Computed values

- Ti2Ta2NbWCo2 (space group P-4m2), 2 + 2 superlattice: r²SCAN volume 15.1 Å³/atom
- alpha-TiAu: MACE-MPA-0 (machine-learned potential) volume 16.8 Å³/atom [observed: TiAu (Pm-3m): volume = 17.23 Å³/atom (diffraction)]
- monoclinic FeCo₂Ni₂Pt (space group Cm, #8), m/n superlattice, m = 2, n = 2: PBEsol volume 11.4 Å³/atom
- rhombohedral CdTi₂Si (space group R3̄m, #166): r²SCAN volume 18.6 Å³/atom
- TiRhCu2Ni2 (space group Imm2), 1 + 1 superlattice: WC volume 12.1 Å³/atom
- 3R-silver aluminium oxide: HISS volume 10.9 Å³/atom [observed: AgAlO2 (P63/mmc): volume = 11.09 Å³/atom (diffraction)]
- orthorhombic ScInN₂ (space group Cmmm, #65), m/n superlattice, m = 1, n = 1: GAM volume 16.3 Å³/atom
- monoclinic Ba₃SrCa₄Si₄ (space group Pm, #6): PET-OMat-S (machine-learned potential) volume 32.5 Å³/atom